First-principles data

β-tin germanium in I4₁/amd, #141; DFT (r2SCAN) (remark: without LO-TO splitting); highest Γ-point phonon frequency 167 cm-1; vs measured: Ge (Fd-3m): highest zone-centre phonon = 300 cm⁻¹ (at room temperature, by Raman spectroscopy, on intrinsic Ge)
wurtzite Si₀.₅Ge₀.₅ in P6₃mc, #186, biaxial ε_∥ = +3.6%, (0001) plane; DFT (r2SCAN); energy relative to the unstrained structure 34.19 meV/atom; mean in-plane stress σ_∥ (positive = tensile) 6.769 GPa
tetragonal bismuth oxyiodide in P4/nmm, #129; WC; conduction-band effective mass 0.26 m_e
silica in P6₃22, #182; LAK; mean atomic volume 16 Å^3/atom; vs measured: SiO2 (P3221): volume = 12.56 Å³/atom (diffraction)
Ag₂Cu₃AuSn₂ in Pm, #6; DFT (r2SCAN) (remark: doubtful: it includes the strain energy of another functional's geometry); formation energy from the elements 0.1 eV/atom
hexagonal InGaO3 in P63/mmc, -1.5% uniaxial strain along [0001]; DFT-PBE; mean atomic volume 12 Å^3/atom; vs measured: unstrained InGaO3 (P63/mmc): volume = 11.42 Å³/atom (diffraction)
chromium germanium telluride in R3̄, #148; rev-vdW-DF2; net magnetization 0.6 Bohr magnetons per atom; vs measured: net moment = 0.6 μB/atom (roughly, at 2 K, by SQUID magnetometry, on a single crystal)
Ga2AlB2N5 in Imm2, -3.6% biaxial strain in the (001) plane; HSE06@PBE; calculated E_g (direct) 4.430 eV
Co₃Pd in Imm2, #44, FM state; DFT (LDA); net magnetization 1.4 Bohr magnetons per atom
HfSn3O8 in P2; DFT-PBE; mean atomic volume 12 Å^3/atom
Ag₅Pb₂O₆ in P3̄1m, #162, uniaxial [0001] strain of -3.6%, laterally clamped; DFT-PBE; D(E) averaged from about 0.4 eV below to about 0.4 eV above E_F 0.113 states/eV per atom; energy relative to the unstrained structure 12.19 meV/atom; applied uniaxial stress (σ > 0 for tension) -6.620 GPa
HfVCrN₃ in P3m1, #156, P = 4.5 GPa; DFT-PBE; net magnetization 0.4 Bohr magnetons per atom
anti-CdI2-type dititanium oxide, under biaxial strain of +1.5% in the (0001) plane, other dimensions fixed; DFT-PBE; D(E) averaged from about 0.2 eV below to about 0.2 eV above E_F 0.375 states/eV per atom
Li2NbBiO6 in R3; DFT-PBE; formation energy from the elements -1.9 eV/atom
SrCaZr2O6 in P4/mmm; rigid-ion Morse (force field); elastic constant C44 65.51 GPa; VRH Poisson's ratio 0.272; polycrystalline P-wave velocity 8.147 km s⁻¹; v_t (polycrystal) 4.558 km s⁻¹; Debye temperature from elastic wave velocities 623.8 K
potassium diiodoargentate in P3̄m1, #164; PET-MAD-S 1.6 (machine-learned potential); polycrystalline shear modulus in the Voigt-Reuss-Hill approximation 7.14 GPa; VRH-averaged elastic modulus E 19.28 GPa; elastic constant C11 31.00 GPa; elastic constant C12 16.23 GPa; elastic constant C13 15.30 GPa; elastic constant C33 38.75 GPa